{"formula": "Zn4B6O13", "sg": "I-43m", "xc": "DFT (PBEsol)", "shear modulus [GPa]": 91, "Young's modulus [GPa]": 236}
{"formula": "trigonal SnAuPt2Sc3Sb2", "sg": "P3m1", "case": "gap: G0W0, wavelength: 365, period: 100, width: 30, height: 150", "xc": "Meep, on r²SCAN with the gap of G₀W₀@r²SCAN", "wire-grid extinction ratio at 365 nm [dB]": 33.4, "wire-grid transmittance at 365 nm [%]": 64}
{"formula": "MgIrB4", "sg": "Pbam", "xc": "DFT (r2SCAN)", "shear modulus [GPa]": 136, "Young's modulus [GPa]": 340}
{"formula": "Mg2GeO4", "sg": "Fd-3m", "xc": "DFT (r2SCAN)", "share of the positive part of the expansion at 300 K that modes with a negative Grüneisen parameter cancel, by r2SCAN [%]": 0.00, "mean linear thermal expansion at 300 K in the full quasi-harmonic approximation by r2SCAN [10⁻⁶/K]": 6.9}
{"formula": "tetragonal InHg2NaTe4", "sg": "I-4", "case": "temperature: 600, bands: hse06, carriers: holes, doping: 19", "xc": "r²SCAN's bands fitted to HSE06's (with spin-orbit coupling)", "band gap of the bands used, in HSE06 with spin-orbit coupling [eV]": 0.62}
{"formula": "monoclinic ZnGaO5P", "sg": "P21/c", "xc": "DFT (r2SCAN)", "formation energy [eV per atom]": -2.10}
{"formula": "rhombohedral TiMgSc2B4N2", "sg": "R-3m", "case": "spin-orbit: if heavy", "xc": "DFT (r2SCAN)", "resistivity at 300 K of a square wire 8 nm wide in r2SCAN, with any correction for spin-orbit coupling [μΩ cm]": 24.6}
{"formula": "rhombohedral NiMg4O5", "sg": "R-3m", "case": "temperature: 300", "xc": "Boltzmann equation in r²SCAN+U", "mean width of the phonons, as a share of their frequency, at 300 K by the Boltzmann equation in r2SCAN+U [%]": 0.88}
{"formula": "Mg6As3P", "sg": "Ia-3", "xc": "strained cells' levels (r²SCAN, without spin-orbit coupling)", "electrons' deformation potential [eV]": 2.9}
{"formula": "cubic CdNi", "sg": "Fd-3m", "xc": "DFT (r2SCAN)", "density [g/cm³]": 9.33, "energy above competing phases [meV/atom]": 15, "cohesive energy [eV/atom]": 2.87, "states at Fermi level [per eV per atom]": 0.59}
{"formula": "cubic BAsO3", "sg": "P213", "xc": "hybrid DFT (HSE06)", "calculated least direct gap [eV]": 6.38}
{"formula": "rhombohedral AuCoO2", "sg": "R-3m", "xc": "r²SCAN+U", "formation energy [eV per atom]": -0.86}
{"formula": "tetragonal PtRhMg4", "sg": "I422", "xc": "DFT (r2SCAN)", "net magnetic moment [μB per atom]": 0.00}
{"formula": "monoclinic NbTa4Ti3Gd4Ca3NaO28", "sg": "P2/m", "xc": "DFT (r2SCAN)", "energy above competing phases [meV/atom]": 17}
{"formula": "Sc2Si2O7", "sg": "C2/m", "case": "temperature: 300", "xc": "Boltzmann equation in PET-MAD, on a structure that the potential relaxed and DFT didn't", "mean lattice thermal conductivity at 300 K by the Boltzmann equation in a learned potential [W/(m K)]": 10.10, "lattice thermal conductivity in its best direction at 300 K by the Boltzmann equation in a learned potential [W/(m K)]": 11.04, "lattice thermal conductivity in its worst direction at 300 K by the Boltzmann equation in a learned potential [W/(m K)]": 9.11, "ratio of the best direction's lattice thermal conductivity to the worst's at 300 K by the Boltzmann equation in a learned potential": 1.21, "mean lattice thermal conductivity with one isotope of each element at 300 K by the Boltzmann equation in a learned potential [W/(m K)]": 10.12, "mean width of the phonons, as a share of their frequency, at 300 K by the Boltzmann equation in a learned potential [%]": 1.87, "experiment": "thermal conductivity 9.3 W/(m K) (polycrystal, 295 K, steady-state thermoreflectance)"}
{"formula": "orthorhombic Ti3O2N2", "sg": "Cmmm", "xc": "DFT (r2SCAN)", "formation energy [eV per atom]": -2.44}
{"formula": "trigonal V2TiC3", "sg": "P-3m1", "case": "spin-orbit: if heavy", "xc": "DFT (r2SCAN)", "logarithmic mean energy of the phonons that couple [meV]": 32.1, "London penetration depth without defects in r2SCAN, with any correction for spin-orbit coupling [nm]": 63, "coherence length without defects in r2SCAN, with any correction for spin-orbit coupling [nm]": 21, "spread of the superconducting gap over the Fermi surface in r2SCAN, with any correction for spin-orbit coupling [%]": 39, "product of λ and the phonons' mean square energy in r2SCAN, with any correction for spin-orbit coupling [meV²]": 1430}
{"formula": "rhombohedral Ni6LiO7", "sg": "R-3", "xc": "DFT (r2SCAN)", "net magnetic moment [μB per atom]": 0.00}
{"formula": "tetragonal Be3SiAs2Se2", "sg": "P-4m2", "xc": "HSE06 with spin-orbit coupling where it matters, at 300 K", "density-of-states mass of the electrons in HSE06 [mₑ]": 0.73}
{"formula": "hexagonal GaB2", "sg": "P6/mmm", "xc": "DFT (r2SCAN)", "net magnetic moment [μB per atom]": 0.00}
{"formula": "tetragonal Al2ZnGeN4", "sg": "I-42m", "xc": "DFT (r2SCAN)", "shear modulus [GPa]": 117, "Young's modulus [GPa]": 294}
{"formula": "orthorhombic BeLuF5", "sg": "Pnma", "xc": "PBE0", "calculated least direct gap [eV]": 10.46, "density [g/cm³]": 5.21, "energy above competing phases [meV/atom]": 13}
{"formula": "monoclinic IrP2", "sg": "P21/c", "xc": "DFT (r2SCAN)", "formation energy [eV per atom]": -0.83}
{"formula": "orthorhombic TaLiCs2O4", "sg": "Cmc21", "xc": "DFT (r2SCAN)", "net magnetic moment [μB per atom]": 0.00}
{"formula": "tetragonal ULi3F6", "sg": "P4/nmm", "xc": "r²SCAN+U", "density [g/cm³]": 5.55, "energy above competing phases [meV/atom]": 85}
{"formula": "orthorhombic HfCaO3", "xc": "hybrid DFT (HSE06)", "net magnetic moment [μB per atom]": 0.00}
{"formula": "triclinic Al2AuRbTe4", "sg": "P-1", "xc": "DFT (r2SCAN)", "bulk modulus [GPa]": 9}
{"formula": "monoclinic Nb19Ge5", "sg": "P2/m", "xc": "DFT (r2SCAN)", "net magnetic moment [μB per atom]": 0.00}
{"formula": "(20-1) monoclinic CrNdOS2 surface", "sg": "C2/m", "xc": "DFT (r2SCAN)", "surface energy [J/m²]": 1.19}
{"formula": "monoclinic GaIn8Ag3", "sg": "C2", "xc": "DFT (PBEsol)", "net magnetic moment [μB per atom]": 0.00}
{"formula": "hexagonal LuB", "sg": "P6/mmm", "xc": "r²SCAN+rVV10", "volume [Å³ per atom]": 15.6}
{"formula": "orthorhombic ScZnCsS3", "sg": "Cmcm", "xc": "DFT (PBEsol)", "density [g/cm³]": 3.89}